First-principles data

Q: What does GGA-PBE give for CrB-type YSi [Cmcm] (-2.4% biaxial strain in the (100) plane)?
A: The average volume per atom is 21.0 Å^3/atom.

Experimentally, SnO2 (P42/mnm) has a volume of 11.92 Å³/atom (diffraction).
Q: What does rigid-ion Morse (force field) give for SnO$_2$ [P6$_2$22]?
A: The average volume per atom is 24.0 Å^3/atom.

Task: estimate the RPBE result for SnZn$_2$O$_3$ [Cm].
Answer: average volume per atom 16.8 Å^3/atom

Task: estimate the GGA-PBE result for antiperovskite Fe3RhN [Pm-3m].
Answer: average volume per atom 11.3 Å^3/atom

Q: What does GFN1-xTB (tight binding) give for W2ZrS6 [P3m1] (-1% biaxial strain in the (0001) plane)?
A: The average volume per atom is 18.0 Å^3/atom.

Q: What does GGA-PBEsol give for CdSnSSe [R3m]?
A: The average volume per atom is 23.0 Å^3/atom.

Experiment gives BaTiO3 (P4mm) at ambient pressure a volume of 12.85 Å³/atom (diffraction).
Q: What does GGA-PBE give for tetragonal perovskite BaTiO$_3$ (at 4 GPa)?
A: The average volume per atom is 12.9 Å^3/atom.

Task: estimate the GGA-PBEsol result for Ga$_5$As$_2$Sb$_3$ [R3m].
Answer: average volume per atom 26.2 Å^3/atom

Task: estimate the GGA-PBEsol result for Y2ZrNb [Pmm2].
Answer: average volume per atom 24.3 Å^3/atom

Q: What does GGA-PBE give for Mg$_2$AuIn [Pmm2] (+1% biaxial strain in the (010) plane)?
A: The average volume per atom is 21.4 Å^3/atom.

Task: estimate the GGA-PBEsol result for GaAlN$_2$ [Cm] (Cm order with 56% unlike pairs).
Answer: average volume per atom 10.9 Å^3/atom

Q: What does PET-OMat-S (machine-learned potential) give for Co$_3$Cu [P$\bar{3}$m1] (+1.5% biaxial strain in the (11-20) plane)?
A: The average volume per atom is 11.3 Å^3/atom.

Task: estimate the GGA-PBE result for BaCu3Ru4O12 [Im-3].
Answer: average volume per atom 10.7 Å^3/atom

Task: estimate the GGA-PBE result for W3H8 [Cmmm].
Answer: average volume per atom 8.3 Å^3/atom

Q: What does GGA-PBE give for L11 PtCu (+2% biaxial strain in the (0001) plane)?
A: The average volume per atom is 14.4 Å^3/atom.

Task: estimate the SevenNet-l3i5+D3(BJ) (machine-learned potential) result for ZrPtS4 [P2/m].
Answer: average volume per atom 19.4 Å^3/atom